Computed values

At the rev-vdW-DF2 level, CdGeSb2Se5 (space group P3m1) (-1% biaxial strain parallel to (0001)) (remark: doubtful: the gap is so narrow that the bands may be inverted) shows an electron band mass of 0.14 m_0.

According to PBE, ordered Ge0.2Si0.8C (space group P3m1) (in the unit cell of SnSi4C5) has an electron band mass of 0.34 m_0.

Experiment gives unstrained CuI (F-43m) an electron mass of 0.3 m_e (quoted handbook value). At the RPBE+U level, γ-CuI (space group F-43m) (-2% biaxial strain parallel to (111)) shows an electron band mass of 0.20 m_0.

At the LDA level, MgGeO2 (space group C2/m) (remark: doubtful: it relaxed to a cell whose proportions differ from the given one's by over 8%) shows an electron band mass of 0.63 m_0.

According to LDA, GaAlO3 (space group Pmn2_1) (+1% biaxial strain in (001), no Poisson relaxation) has an electron band mass of 0.39 m_0.

At the rSCAN level, Pb3CdSe4 (space group C2/m) (+3% biaxial strain in the (100) plane) shows an electron band mass of 0.22 m_0.

According to PBE, CaCdF4 (space group P4/mmm) (-1.6% biaxial strain parallel to (100)) has an electron band mass of 0.51 m_0.

According to r²SCAN, CdSnO2 (space group P2_1/m) (at a pressure of 4 GPa) has an electron band mass of 0.35 m_0.

At the PBE level, Ga2PCl (space group P-6m2) shows an electron band mass of 0.80 m_0.

According to WC, ScAl3O6 (space group R3) has an electron band mass of 2.41 m_0.

According to PBE, ordered Cd0.5Mg0.5WO4 (space group P2) (remark: doubtful) has an electron band mass of 2.42 m_0.

According to PBEsol, MgAl2HfO6 (space group P4/mmm) has an electron band mass of 0.35 m_0.